formula, symmetry, method, result, measured
AlAsO₄, "I-4, #82", PBE+D3, calculated smallest valence-to-conduction band gap at the same k-point 4.483 eV, -
wurtzite ZnTe, P63mc, r2SCAN+D3(BJ), average volume per atom 28.0 Å3/atom, volume = 27.59 Å³/atom (diffraction)